First-principles data

CaPd4Ga2Al (R-3m)
functional: DFT (r2SCAN)
lattice parameter a: 4.329 angstrom
c lattice constant: 24.88 angstrom

trigonal In<sub>2</sub>Zn<sub>2</sub>YLa (P-3m1, No. 164)
functional: DFT (r2SCAN)
lattice parameter a: 4.663 angstrom
c lattice constant: 7.746 angstrom
crystallographic density D<sub>x</sub>: 6.695 g/cc
average nearest-neighbor distance ⟨d<sub>NN</sub>⟩: 2.889 angstrom
closest atom–atom distance: 2.699 angstrom

hexagonal GaMn<sub>4</sub>C<sub>2</sub>As (P-6m2, No. 187)
functional: DFT-PBEsol
lattice parameter a: 2.920 angstrom
c lattice constant: 11.58 angstrom
crystallographic density D<sub>x</sub>: 7.540 g/cc
average nearest-neighbor distance ⟨d<sub>NN</sub>⟩: 2.100 angstrom
closest atom–atom distance: 1.941 angstrom

TiNbWAl9 (Cm), Ta substituting for Nb, 1 in 5
functional: DFT (r2SCAN)
lattice parameter a: 9.276 angstrom
lattice parameter b: 3.805 angstrom
c lattice constant: 11.40 angstrom
average of the 12 shortest interatomic distances from the doping site: 2.803 angstrom
per-atom volume change ΔV/V<sub>0</sub>: 0.018 %

SrCuSb (P63/mmc)
functional: DFT (r2SCAN)
lattice parameter a: 4.514 angstrom
c lattice constant: 8.897 angstrom
experiment: a = 4.52, c = 8.81 Å (single crystal, single-crystal X-ray photographs)

Pt<sub>4</sub>S<sub>2</sub>Se<sub>3</sub>Te<sub>3</sub>, Bi-on-Te substitution (site 1 of 3) in a sheet, on 1 of 6 sublattice sites
functional: r²SCAN+D3(BJ)
lattice parameter a: 3.741 angstrom
lattice parameter b: 6.532 angstrom
out-of-plane distance between the outermost atoms: 8.396 angstrom
average of the 3 shortest interatomic distances from the doping site: 2.739 angstrom
relative change in area per atom: -0.492 %

tungstenite (WS<sub>2</sub>) (P6<sub>3</sub>/mmc, No. 194), Cd-on-W substitution, on 1 of 8 sublattice sites
functional: r²SCAN+D3(BJ)
lattice parameter a: 3.233 angstrom
c lattice constant: 12.29 angstrom
average of the 6 shortest interatomic distances from the doping site: 2.556 angstrom
per-atom volume change ΔV/V<sub>0</sub>: 3.170 %

monoclinic Pd<sub>3</sub>SrSi (C2/m, No. 12), Ag-on-Pd substitution (12-fold site), on 1 of 18 sublattice sites
functional: DFT (r2SCAN)
lattice parameter a: 8.512 angstrom
lattice parameter b: 8.447 angstrom
c lattice constant: 5.298 angstrom
average of the 2 shortest interatomic distances from the doping site: 2.521 angstrom
per-atom volume change ΔV/V<sub>0</sub>: 0.674 %

Sr4Zn (I4/mmm)
functional: DFT (r2SCAN)
lattice parameter a: 4.041 angstrom
c lattice constant: 27.34 angstrom
crystallographic density D<sub>x</sub>: 3.093 g/cc
average nearest-neighbor distance ⟨d<sub>NN</sub>⟩: 3.660 angstrom
average distance from Zn to its 8 nearest neighbors: 3.405 angstrom

TaZnAl2 (P4/mmm), Sn substituting for Ta, 1 in 8
functional: DFT (r2SCAN)
lattice parameter a: 3.993 angstrom
c lattice constant: 3.919 angstrom
average of the 12 shortest interatomic distances from the doping site: 2.837 angstrom
per-atom volume change ΔV/V<sub>0</sub>: 2.494 %

monoclinic WNbSe<sub>2</sub>Te<sub>2</sub> (Cm, No. 8), Bi-on-Se substitution (site 1 of 4), 6.25% Bi-doped
functional: r²SCAN+rVV10
lattice parameter a: 28.18 angstrom
lattice parameter b: 3.483 angstrom
c lattice constant: 6.011 angstrom
average of the 3 shortest interatomic distances from the doping site: 2.944 angstrom
per-atom volume change ΔV/V<sub>0</sub>: 0.544 %

chalcopyrite CuAlSe2 (I-42d)
functional: hybrid DFT (HSE06)
lattice parameter a: 5.637 angstrom
c lattice constant: 11.05 angstrom
experiment: a = 5.6, c = 10.9 Å (experimental value quoted from Hahn et al.)

rhombohedral BaCN<sub>2</sub> (R-3c, No. 167), B-on-C substitution, on 1 of 12 sublattice sites
functional: hybrid DFT (HSE06)
lattice parameter a: 15.13 angstrom
c lattice constant: 7.427 angstrom
average of the 2 shortest interatomic distances from the doping site: 1.327 angstrom
per-atom volume change ΔV/V<sub>0</sub>: 0.408 %

ZrMoSe3Te (P3m1), As substituting for Se (site 2 of 3), 1 in 12
functional: r²SCAN+rVV10
lattice parameter a: 3.540 angstrom
c lattice constant: 13.27 angstrom
average of the 3 shortest interatomic distances from the doping site: 2.569 angstrom
per-atom volume change ΔV/V<sub>0</sub>: -0.222 %

triclinic Pt<sub>4</sub>SnS<sub>10</sub> (P-1, No. 2), Fe-on-Pt substitution (site 2 of 2), on 1 of 8 sublattice sites
functional: r²SCAN+rVV10
lattice parameter a: 3.553 angstrom
lattice parameter b: 8.248 angstrom
c lattice constant: 10.79 angstrom
average of the 6 shortest interatomic distances from the doping site: 2.328 angstrom
per-atom volume change ΔV/V<sub>0</sub>: -0.697 %

tetragonal In<sub>2</sub>Ti<sub>4</sub>C (I4<sub>1</sub>/amd, No. 141), Mo-on-Ti substitution (13-fold site), on 1 of 16 sublattice sites
functional: DFT (r2SCAN)
lattice parameter a: 4.202 angstrom
c lattice constant: 25.66 angstrom
d<sub>avg</sub> (doped site to nearest atom): 2.169 angstrom
per-atom volume change ΔV/V<sub>0</sub>: -0.713 %

rhombohedral Hf<sub>4</sub>N<sub>3</sub> (R3m, No. 160), H-on-N substitution (site 2 of 3), 16.7% H-doped
functional: DFT-PBEsol
lattice parameter a: 3.168 angstrom
c lattice constant: 31.21 angstrom
average of the 6 shortest interatomic distances from the doping site: 2.251 angstrom
per-atom volume change ΔV/V<sub>0</sub>: -0.015 %

tetragonal Ag<sub>2</sub>MgGeS<sub>4</sub> (I-4, No. 82), P-on-S substitution, on 1 of 16 sublattice sites
functional: hybrid DFT (HSE06)
lattice parameter a: 5.772 angstrom
c lattice constant: 10.86 angstrom
average of the 4 shortest interatomic distances from the doping site: 2.429 angstrom
per-atom volume change ΔV/V<sub>0</sub>: 0.092 %

rhombohedral Al<sub>3</sub>InSb<sub>4</sub> (R3m, No. 160)
functional: hybrid DFT (HSE06)
lattice parameter a: 4.427 angstrom
c lattice constant: 43.43 angstrom
crystallographic density D<sub>x</sub>: 4.615 g/cc
average nearest-neighbor distance ⟨d<sub>NN</sub>⟩: 2.686 angstrom
closest atom–atom distance: 2.661 angstrom

trigonal NiPdCo<sub>2</sub> (P3m1, No. 156), Cu-on-Pd substitution (next to 3 Co and 9 Pd), 25% Cu-doped
functional: DFT (r2SCAN)
lattice parameter a: 2.557 angstrom
c lattice constant: 16.50 angstrom
average of the 12 shortest interatomic distances from the doping site: 2.582 angstrom
per-atom volume change ΔV/V<sub>0</sub>: -2.017 %

L12 Pt<sub>3</sub>Mn (Pm-3m, No. 221), Ir-on-Pt substitution, 16.7% Ir-doped
functional: DFT-PBEsol
lattice parameter a: 3.856 angstrom
average of the 12 shortest interatomic distances from the doping site: 2.727 angstrom
per-atom volume change ΔV/V<sub>0</sub>: -1.307 %

Ti2TaAl9 (P-1), Si substituting for Al (site 3 of 4), 1 in 18
functional: DFT (r2SCAN)
lattice parameter a: 5.062 angstrom
lattice parameter b: 5.378 angstrom
c lattice constant: 7.384 angstrom
average of the 12 shortest interatomic distances from the doping site: 2.792 angstrom
per-atom volume change ΔV/V<sub>0</sub>: -0.914 %

wolframite TaInO<sub>4</sub> (P2/c, No. 13), Y-on-Ta substitution, on 1 of 4 sublattice sites
functional: hybrid DFT (HSE06)
lattice parameter a: 4.822 angstrom
lattice parameter b: 5.911 angstrom
c lattice constant: 5.319 angstrom
average of the 6 shortest interatomic distances from the doping site: 2.214 angstrom
per-atom volume change ΔV/V<sub>0</sub>: 4.719 %

orthorhombic HBiSe<sub>2</sub>O<sub>6</sub> (Cmc2<sub>1</sub>, No. 36)
functional: rVV10
lattice parameter a: 5.779 angstrom
lattice parameter b: 6.786 angstrom
c lattice constant: 17.47 angstrom
crystallographic density D<sub>x</sub>: 4.497 g/cc
average nearest-neighbor distance ⟨d<sub>NN</sub>⟩: 1.637 angstrom
average interlayer spacing: 8.736 angstrom